Compound	Space group	Case	measured	Theory	Result
VPtS4	P2/m, no. 10	-	-	PBE+D3(BJ)	formation energy per atom -0.60 eV atom⁻¹
NiSi2	Fm-3m, no. 225	+2.4% [001] uniaxial strain, lateral dimensions fixed	-	GFN1-xTB (tight binding)	min. optical phonon freq. at Γ (imag. as negative) 142.6 1/cm
MgGeO2	Cmc21, no. 36	-	-	rev-vdW-DF2	directional harmonic mean hole mass ⟨1/m_h*⟩⁻¹ 0.976 m_e
ZrPtGe	P42/mmc, no. 131	-	ZrPtGe (Pnma): volume 16.91 Å³/atom (295 K, diffraction)	DFT-PBEsol	atomic volume 19.8 Å³/atom
V3O4	Fd-3m	-	-	MS2	net spin moment 1.00 μB/atom
BiSb5Se9	-	ultrathin sheet, uniaxial strain of +0.8% in the sheet plane, transverse to the shortest primitive vector	-	HSE06@PBE	ionization energy 5.69 eV
SiGa	I-4m2, no. 119	with the lattice vectors of SiSn	-	DFT (LDA)	DOS within ~0.2 eV of E_F 0.545 states/eV per atom; average band velocity magnitude at E_F 9.699 10⁵ m/s
InGaS3	C2/m, no. 12	(001) plane strained biaxially by +1%, remaining dimensions unchanged	unstrained InGaS3 (P61): band gap 2.73 eV (imaging spectroscopic ellipsometry)	HSE06@PBE	theoretical band gap 1.60 eV
VSTe	P-3m1, no. 164	-	-	PBE+D3(BJ)	atomic volume 20.2 Å³/atom
ordered Al0.5Ga0.5P	P-4m2, no. 115	-2.25% [110] uniaxial strain, lateral dimensions fixed	-	GFN1-xTB (tight binding)	strain energy per atom 3.597 meV/atom; uniaxial stress (+ tensile, − compressive) -2.348 GPa
TaW3CN3	P3m1, no. 156	-	-	PET-OMat-S (machine-learned potential)	min. optical phonon freq. at Γ (imag. as negative) 68.41 1/cm
HgZnSiSe2S2	P-4, no. 81	under biaxial strain of +1.5% in the (110) plane	-	PBE+D3(BJ)	effective mass of electrons 0.19 m_e
Al2O3	Pbcn, no. 60	-	Al2O3 (hexagonal-rhombohedral, R-3c): density 3.99 g/cm³ (ceramic)	DFT-PBEsol	calculated density 4.044 g/cm³; avg. NN distance r_NN 1.865 Å; unit cell dimension a 7.030 Å; unit cell dimension b 4.813 Å; unit-cell parameter c 4.949 Å; mean distance between the aluminum site and the 6 closest atoms 1.930 Å
ordered Mg0.5Zn0.5O	R-3m, no. 166	under biaxial strain of +2% in the (0001) plane	-	DFT-PBEsol	ε_⊥ (normal to the (0001) plane) -1.240 %
K5AuO2I2	Pbam, no. 55	at a pressure of 1 GPa	-	DFT-PBEsol	theoretical band gap 2.21 eV
AgCu3V2F12	Cmmm, no. 65	-	-	PBE+U	formation energy per atom -2.31 eV atom⁻¹
ordered Si0.5Ge0.5	P3m1, no. 156	-	-	DFT-PBEsol	formation energy per atom 0.03 eV atom⁻¹
ordered AlSe0.75S0.25	P3m1, no. 156	-	-	PBE+D2	effective mass of electrons 0.77 m_e
Fe3CoNi	Fmm2, no. 42	under biaxial strain of -2.4% in the (100) plane	-	DFT-PBEsol	net spin moment 1.95 μB/atom
Ge3As4	Fd-3m, no. 227	-	-	PET-OMAD-S (machine-learned potential)	isotropic shear modulus μ (Hill approximation) 13.02 GPa; aggregate Young's modulus Y (VRH) 36.65 GPa; C11 73.35 GPa; C12 62.23 GPa; C44 22.74 GPa
ZrTi2N3	Cmcm	-	-	PET-OMat-S (machine-learned potential)	formation energy per atom -1.74 eV atom⁻¹
NbCo2Mo	P4mm, no. 99	-	-	PET-OMat-S (machine-learned potential)	C11 231.0 GPa; C12 232.4 GPa; C13 155.3 GPa; C33 282.6 GPa; C44 74.80 GPa
Li2AuAgCd4	R3m	-	-	rSCAN	DOS within ~0.2 eV of E_F 0.274 states/eV per atom
matlockite-type SrFCl	P4/nmm, no. 129	under biaxial strain of +2.4% in the (001) plane	-	DFT-r2SCAN	effective mass of electrons 0.55 m_e
Sr2SnS4	Ama2, no. 40	+2% strain applied along the [100] axis	-	DFT (LDA)	theoretical band gap 2.31 eV
delta3-MoN	-	under biaxial strain of -1% in the (0001) plane	-	PET-OMat-S (machine-learned potential)	strain energy per atom 3.092 meV/atom; ⟨σ_∥⟩ (tension positive) -4.982 GPa
MoS2	-	ultrathin sheet	-	PET-MAD-S 1.6 (machine-learned potential)	formation energy per atom -0.99 eV atom⁻¹
Co2OF3	Imma, no. 74	-	-	PBE+U	formation energy per atom -2.02 eV atom⁻¹
ordered Sn0.125Si0.875	P-43m, no. 215	-	-	PET-OMAD-S (machine-learned potential)	formation energy per atom 0.07 eV atom⁻¹
ordered In0.5Al0.5N	P3m1, no. 156	+3% [0001] uniaxial strain, lateral dimensions fixed	In0.5Al0.5N (alloy, wurtzite, P63mc): optical gap 2.56 eV (film, sputtered on sapphire, degenerate n-type 10^20-10^21 cm-3, Burstein-Moss shifted)	HSE06@PBE	theoretical lowest direct bandgap 1.099 eV
Na2Cu2MoO6	C2	-	-	DFT-HSE06	theoretical band gap 3.05 eV
SrLa	Cmmm, no. 65	-	-	DFT-PBEsol	formation energy per atom 0.19 eV atom⁻¹